Simulation summary

* EuGeN₂ (P3m1, No. 156), -1% isotropic strain within the (0001) plane: DFT (PBEsol) lattice parameter a 3.438 Å, c 5.942 Å, D_calc 6.895 g cm⁻³, avg. NN distance rNN 1.983 Å, shortest Eu nearest-neighbour distance 2.253 Å, longest Eu–neighbour distance in the first coordination sphere 2.499 Å
* Nb3VC2N2 (Cm), +1% uniaxial strain along [001]: DFT (PBEsol) density of states within about 0.2 eV of the Fermi energy 0.564 states/eV per atom, total energy per atom referenced to zero strain 1.141 meV per atom, stress along the uniaxial loading direction (positive for tension) 3.668 GPa
* AlO₆Sc₃ (R3, No. 146): MACE-MPA-0 (machine-learned potential) elastic stiffness constant C44 90.76 GPa, isotropic Poisson ratio (VRH) 0.284, polycrystalline P-wave velocity 8.768 km s⁻¹, polycrystalline transverse sound velocity 4.817 km s⁻¹, Debye temperature ΘD from the average sound velocity 717.5 K
* AlGaO₃ (R3c, No. 161): r2SCAN meta-GGA CBM effective mass 0.36 mₑ
* GeI₂PY (P6̄m2, No. 187), at p = 6 GPa: DFT-LDA average volume per atom 31 Å3/atom
* CaI₆Pb₂ (P3m1, No. 156): PBE+D3(BJ) CBM effective mass 0.35 mₑ
* Al₂As₂InSb (Imm2, No. 44): MACE-MPA-0+D3(BJ) (machine-learned potential) heat of formation -0.2 eV/atom
* AlInN₆Sc₄ (Pm, No. 6): HSE06+D3(BJ)-ATM calculated direct band gap 1.998 eV
* Eu₄PdSn (F4̄3m, No. 216): PBE+U total magnetic moment per atom 4.9 μ_B/atom
* RuIrCuNi (P4mm): DFT (PBEsol) average volume per atom 12 Å3/atom
* wurtzite indium arsenide, -3% isotropic strain within the (0001) plane: DFT-LDA total energy per atom referenced to zero strain 21.51 meV per atom, ⟨σ∥⟩ (tension positive) -4.176 GPa
* L10 FeNi, -1% isotropic strain within the (001) plane: CHGNet 0.3.0 (machine-learned potential) total energy per atom referenced to zero strain 0.540 meV per atom, ⟨σ∥⟩ (tension positive) -0.809 GPa
* delta-tungsten mononitride, -1.2% isotropic strain within the (0001) plane: PET-MAD-S 1.6 (machine-learned potential) average volume per atom 10 Å3/atom; vs experiment: unstrained WN (P-6m2): volume = 10.23 Å³/atom (diffraction)
* Al₄AsP₂Sb (Cm, No. 8): DFT (PBEsol) (remark: doubtful) mean clamped-ion dielectric constant 9.652, long-wavelength index of refraction (isotropic average) 3.107
* silicon pyrophosphate (P6₃/m, No. 176), +3% isotropic strain within the (0001) plane: DFT (PBEsol) average volume per atom 12 Å3/atom; vs experiment: unstrained SiP2O7 (P21/c): volume = 10.88 Å³/atom (diffraction)
* O₆SnSr₂Zr (I4/m, No. 87), +1.5% isotropic strain within the (001) plane: PET-MAD-S 1.6 (machine-learned potential) average volume per atom 14 Å3/atom